According to DFT-PBE, cubic perovskite cesium cadmium fluoride (Pm-3m) (+3.6% shear strain between [001] and [110]) has a strain-induced change in total energy of 1.560 meV per atom and a σ_shear of 0.733 GPa.
At the DFT (LDA) level, K2PtCl6-type Rb2MoCl6 shows a DOS at the Fermi level of 0.587 states/eV per atom, an electron spin polarization in an energy window around EF of 100 % and a maximum local spin moment of 1.573 μ_B.
According to PBE0, K3NaCr2O8 (P-3m1) has a computed band gap of 5.02 eV.
According to rVV10, SnGe3TeSe3 (Pm) (+0.8% biaxial strain in the (001) plane) (remark: doubtful) has a conduction-band effective mass of 0.39 m_0.
According to DFT (LDA), rock-salt CdTe (Fm-3m) has an electronic DOS in a window of about ±0.2 eV centered on the Fermi energy of 0.446 states/eV per atom and a mean Fermi velocity ⟨vF⟩ of 6.228 10⁵ m/s.
According to DFT-r2SCAN, ordered ZnSe0.5Te0.5 (R3m) (+3% uniaxial strain along [0001], other dimensions held) has an average nearest-neighbour interatomic distance of 2.533 Å, a shortest Se nearest-neighbour distance of 2.490 Å and a maximum first-shell bond length around selenium of 2.536 Å.
According to HSE06@PBE, ordered InSe0.5S0.5 (R3m) (+1.5% uniaxial strain along [0001], other dimensions held) has a computed band gap of 1.20 eV.
According to DFT-PBE, ordered Ta0.25Nb0.75N (Pmm2) (+3% uniaxial strain along [010]) has a lattice parameter a of 2.897 Å, a unit-cell edge length b of 3.000 Å, a unit-cell parameter c of 10.27 Å, a calculated density of 9.596 g/cm^3, an average nearest-neighbour interatomic distance of 2.244 Å and a shortest Ta nearest-neighbour distance of 2.236 Å.
According to MACE-MPA-0+D3(BJ) (machine-learned potential), M-type yttrium tantalate has a volume per atom of 12.4 A^3/atom. In the lab, YTaO4 (P2/c) shows a volume of 12.22 Å³/atom (diffraction).
According to PBE+D3(BJ), Bi2SeTe2 (C2/m) has a formation energy from the elements of -0.21 eV/atom. Measurements on Bi2SeTe2 (R-3m) find a formation enthalpy of -0.2106 eV/atom (powder, 298 K, EMF of concentration cells).
According to DFT (LDA), hafnium zirconium nitride (HfZr5N6) (C2/m) has an electronic DOS in a window of about ±0.4 eV centered on the Fermi energy of 0.320 states/eV per atom.
According to DFT-PBE, Zr3TaFe8 (R3m) has a lattice parameter a of 4.926 Å and a unit-cell parameter c of 24.18 Å.